Formula; Symmetry; System; Functional; Result; experiment
magnesium tungsten oxide (MgWO4); I4_1/amd; (110)-oriented surface, 4.8 Å film; PBEsol; "nearest-neighbor distance averaged over all atoms 1.850 angstrom; z_max − z_min of the slab's atomic positions 4.340 angstrom; closest atom–atom distance 1.794 angstrom"; -
Be2Na2O3; P2_1/c; substitutional Ag impurity at the Na site, 1 in 8; PBEsol; substitution energy 2.90 eV; -
Fe2MoB4; Immm; -; r2SCAN; "near-Fermi-level density of states (DOS, window half-width ≈ 0.2 eV) 0.396 states/eV per atom; spin polarization near the Fermi level -44.86 %; maximum local spin moment 1.108 μB"; -
Hf3C2N; Immm; -; PBEsol; "a 3.238 angstrom; lattice constant b 4.567 angstrom; unit-cell parameter c 9.711 angstrom; D_calc 13.27 g/cc; nearest-neighbor distance averaged over all atoms 2.281 angstrom; closest atom–atom distance 2.279 angstrom"; -
IrCuGe2; Pnnm; (010) surface, 13.1 Å film; rSCAN; work function Φ 4.63 eV; -
beryllium (Be); P6_3/mmc; -; PBE; "near-Fermi-level density of states (DOS, window half-width ≈ 0.4 eV) 0.066 states/eV per atom; direction-averaged Drude plasma frequency 5.680 eV; free-carrier plasma energy in the ab plane 6.090 eV; Drude plasma frequency for light polarized along c 4.756 eV; directionally averaged resistivity–mean free path product 19.32 10⁻¹⁶ Ω m²; basal-plane resistivity scaling figure of merit (ρ0λ) 17.20 10⁻¹⁶ Ω m²"; -
TaBiS4; Cm; neutral Ta vacancy, 36-atom cell; r2SCAN+D3(BJ); "mean outward NN displacement Δr around the defect -0.092 angstrom; greatest distance moved by any host atom 1.168 angstrom"; -
rock salt gallium(III) arsenide; -; -; PBEsol; atomic volume 18.7 Å^3/atom; GaAs (F-43m): volume 22.59 Å³/atom (diffraction)